First-principles data

Compound	Space group	experimental value	Method	Remark	Result
F6 Ir1 Lu1	R-3	-	r2SCAN+rVV10	-	net magnetic moment 0.00 μB per atom
K4BeP2	R-3m	-	evGW0	-	calculated band gap 2.64 eV
B4 N1 Sc1 Y2	P63/mmc	-	r2SCAN	-	bulk modulus 175 GPa
Li2 S4 Si1 Zn1	I-4	-	r2SCAN, of the electrons alone	-	refractive index 2.089; birefringence 0.055
BaCu2O3	Cmmm	-	r2SCAN+rVV10	-	density 5.88 g/cm³; energy above competing phases 15 meV/atom; cohesive energy 4.70 eV/atom
Br3 Ho2 N1	C2/m	-	optB86b-vdW	4f moments left out	net moment of a free layer 0 μB per nm²
NdIrCuGe2	P4/nmm	-	PBE	-	density 9.74 g/cm³; energy above competing phases 17 meV/atom; states at Fermi level 0.47 per eV per atom
KAgV2O6	C2/c	-	r2SCAN+U	-	density 3.51 g/cm³; energy above competing phases 32 meV/atom
Al2 H2 Sr1	P-3m1	-	r2SCAN	-	formation energy -0.37 eV per atom
KAg3Se2	C2/m	-	r2SCAN	-	formation energy -0.51 eV per atom
NiPCl7	P63	-	r2SCAN	-	net magnetic moment 0.22 μB per atom
N6 O3 U7 Yb2	I4/mmm	-	r2SCAN	the magnetic order is undecided	net magnetic moment 0.00 μB per atom
wurtz-kesterite Li2ZnGeSe4	-	density = 4.193 g/cm³ (monoclinic, calculated from X-ray cell)	r2SCAN	-	density 4.14 g/cm³; energy above competing phases -19 meV/atom; cohesive energy 3.24 eV/atom
Co2 H2 Ti3	I4/mmm	-	r2SCAN	-	density 5.87 g/cm³; energy above competing phases 34 meV/atom; cohesive energy 4.46 eV/atom; states at Fermi level 0.48 per eV per atom
BaS·6H2O	Pmm2	-	r2SCAN+rVV10	-	net magnetic moment 0.00 μB per atom
KBBF (KBe2(BO3)F2)	R32	volume = 11.78 Å³/atom (diffraction)	r2SCAN+rVV10	-	volume 11.2 Å³ per atom